- CoIr7Ge8 (R3): GGA-PBEsol energy relative to the composition-weighted average of CoGe and IrGe in their P213 forms 10.38 meV/atom
- zinc metasilicate (Ibam), Ga_Si center, 1 out of 8: HSE calculated max. energy gap near EF 3.542 eV, calculated HOMO-LUMO gap 1.667 eV, net magnetic moment of the simulation cell (spin only) 1 μ_B, highest spin magnetic moment among all atomic sites 0.456 μ_B
- HfTa2NbN4 (P3m1), V_Ta[0] center (site 2 of 2), 32-site supercell, all Δμ = 0 relative to the elemental phases: MS-PBEl (remark: doubtful: it includes the strain energy of another functional's geometry) formation energy 1.86 eV
- Fe5Co (P-3m1): HSE magnetic moment per atom 2.62 μ_B/atom
- ordered Cd0.2Zn0.8Se0.6Te0.4 (Imm2), (010) face, 8.4-Å-thick slab: GGA-PBEsol mean nearest-neighbor separation 2.475 angstrom, film thickness (nucleus to nucleus) 7.278 angstrom, shortest interatomic distance 2.387 angstrom
- LaZnF5 (C2/c), V_F[0] center (site 1 of 3), 28-atom host supercell: GGA-PBEsol calculated max. energy gap near EF 3.399 eV, calculated HOMO-LUMO gap 0.514 eV
- ZrNiGe (Pnma): SevenNet-l3i5 (machine-learned potential) E_form -0.81 eV/atom
- Hf2ZrTiSe8 (P2): HSE06+D3 mean interlayer d-spacing 6.282 angstrom
- Y2ScIn2 (P4/mbm), (101) surface, 7.6 Å film: r2SCAN+D3(BJ) calculated band gap Eg 0.00 eV
- SiGe3O8 (P-4): GGA-PBEsol absorption edge at α = 10 μm⁻¹ 5.006 eV, 589 nm reflectivity 6.656 %, real part of the complex refractive index at 589 nm 1.695, imaginary part of the refractive index at 589 nm 0.000, real part of the complex refractive index at 193 nm 1.795, imaginary part of the refractive index at 193 nm 0.505
- Sb4Te3 (C2/m), Mn substituting for Sb (site 4 of 4), 1 in 24: PBEsol+DMFT largest local d moment surviving at long times in the paramagnet 4.746 μ_B, maximum short-time (τ = 0) d-shell moment 4.775 μ_B
- La2CoSi (R3m), (11-20) surface, 10.1 Å film: GGA-PBEsol E_vac − EF 3.08 eV
- LaIr2SnSb (P4/nmm), (100) face, 8.8-Å-thick slab: r²SCAN calculated band gap Eg 0.00 eV
- scandium(III) selenide, Pb_Sc center in a sheet, 1 out of 14: HISS calculated max. energy gap near EF 1.311 eV, calculated HOMO-LUMO gap 0.950 eV, net magnetic moment of the simulation cell (spin only) 1 μ_B, highest spin magnetic moment among all atomic sites 0.167 μ_B
- MgPd3Au12 (P4/mmm), neutral N interstitial, 32-atom cell: r²SCAN maximum displacement of a host atom from its unrelaxed position 0.228 angstrom
- HgZn2S3 (Imm2), (100) face, 3.9-Å-thick slab: r²SCAN electron affinity (EA) 3.68 eV
- InGaS2Se (Cm), (010) face, 7.6-Å-thick slab: TM calculated band gap Eg 2.17 eV
- Au5AgZn4 (P4/mmm), (110) face, 8.6-Å-thick slab: N12 density of states within about 0.2 eV of the Fermi energy 0.293 states/eV per atom
- BaFe2Si2 (I4/mmm), (101) face, 3.8-Å-thick slab: HISS E_vac − EF 4.70 eV
- Na2ScSbSe2S2 (P2/m): r²SCAN V/N 23.0 Å3/atom
- RaCoN3 (C2/m), (010) face, 6.7-Å-thick slab: r²SCAN mean nearest-neighbor separation 1.706 angstrom, film thickness (nucleus to nucleus) 4.441 angstrom, shortest interatomic distance 1.165 angstrom
- TaTi2Mo5 (P42/mmc): MACE-MPA-0 (machine-learned potential) compression modulus 213 GPa
- ScSi2NbO8 (I-4), Ga_Si center (site 2 of 2), 1 out of 4: rev-vdW-DF2 net magnetic moment of the simulation cell (spin only) 0.938 μ_B, highest spin magnetic moment among all atomic sites 0.090 μ_B
- copper metasilicate (Pmma), Li_Si center, x_Li = 12.5%: PBE0 (remark: not the ground state) calculated max. energy gap near EF 1.816 eV, calculated HOMO-LUMO gap 1.270 eV, net magnetic moment of the simulation cell (spin only) 7 μ_B, highest spin magnetic moment among all atomic sites 0.785 μ_B; vs measured: undoped CuSiO3 (dehydrated dioptase, R-3): band gap 3.52 eV (powder, 300 K, UV-VIS reflectance)
- rock-salt quicklime: HSE V/N 13.8 Å3/atom; vs measured: volume 13.91 Å³/atom (diffraction)
- FrCdI3 (C2/m): MS1 (remark: doubtful: it includes the strain energy of another functional's geometry) E_form -1.13 eV/atom
- Nb5Te (C2/m): HSE03 density of states within about 0.4 eV of the Fermi energy 0.589 states/eV per atom
- MoFe2Pt3 (P4/mmm), (101) face, 10.5-Å-thick slab: HSE magnetic moment per atom 1.28 μ_B/atom
- L12 NbRu3, Si_Nb center, x_Si = 12.5%: HSE density of states within about 0.4 eV of the Fermi energy 0.831 states/eV per atom
- Cu8In (I4/mmm), (100) face, 15.5-Å-thick slab: HSE calculated band gap Eg 0.00 eV
- Ti3RhZn2 (P4mm), (110) face, 4.4-Å-thick slab: BLYP (remark: doubtful: it includes the strain energy of another functional's geometry) E_surf 1.41 J/m2
- ScAsTe (P4/nmm), Ge_As center, 1 out of 8: BEEF-vdW (remark: doubtful: it includes the strain energy of another functional's geometry) substitutional energy 0.37 eV